{"formula": "Zn5CdO6", "sg": "Pmm2, No. 25", "case": "neutral O monovacancy (V_O) (site 1 of 4), supercell size: 24 atoms, reference: pure elements", "xc": "DFT-PBE", "E_form [eV]": 3.23}
{"formula": "ordered AlAs0.5Sb0.5", "sg": "P3m1, No. 156", "case": "neutral As-on-Sb antisite defect (As_Sb) (site 3 of 3), supercell size: 48 atoms, reference: pure elements", "xc": "DFT-PBEsol", "E_form [eV]": -0.69}
{"formula": "monoclinic Ga2S3", "sg": "Cc, No. 9", "case": "(010) facet, thickness t = 9.8 Å", "observed": "bulk Ga2S3 (monoclinic, Cc): band gap 3.05 eV (single crystal, 300 K, thermoreflectance)", "xc": "HSE06@PBE", "computed band-gap energy [eV]": 2.81}
{"formula": "GaInPt", "sg": "F-43m, No. 216", "xc": "DFT-PBEsol", "lattice constant a [Å]": 6.170, "theoretical density [g cm⁻³]": 10.74, "mean nearest-neighbour (NN) spacing [Å]": 2.672, "shortest interatomic distance d_min [Å]": 2.672}